Calculated properties

Crystal & Symmetry & Case & Theory & Remark & Theoretical band gap [eV] & experiment \\
\hline
rock-salt TiN & Fm-3m & +2% biaxial strain in the (110) plane & RPBE & - & 0.00 & unstrained TiN (rock-salt (B1), Fm-3m): band gap = 0 eV (a metal, no gap) \\
SnZnO2 & Pm, #6 & - & BLYP & - & 0.88 & - \\
GeAs2STe3 & - & sheet & HSE06@PBE & doubtful: the step to a band edge, which was taken from another method's bands, may not hold here & 0.26 & - \\
cubic PbHfO3 & Pm-3m & - & HSE06 & - & 3.53 & PbHfO3 (perovskite, Pbam): band gap = 3.4 eV (optical measurement) \\
2H-MoTe2 & - & [11-20] axis strained by +1.5%, remaining dimensions unchanged & HSE06 & - & 1.15 & unstrained MoTe2 (2H, P63/mmc): band gap = 0.88 eV (300 K, infrared measurement at ambient conditions) \\
ZrHfS4 & P-3m1, #164 & under biaxial strain of -1.6% in the (0001) plane & GW (G0W0 from PBE) & - & 1.41 & - \\
WMoSeTe3 & - & sheet & HSE06 & - & 1.55 & - \\
rock-salt KCl & Fm-3m & - & PBE & - & 5.27 & band gap = 8.4 eV (rocksalt) \\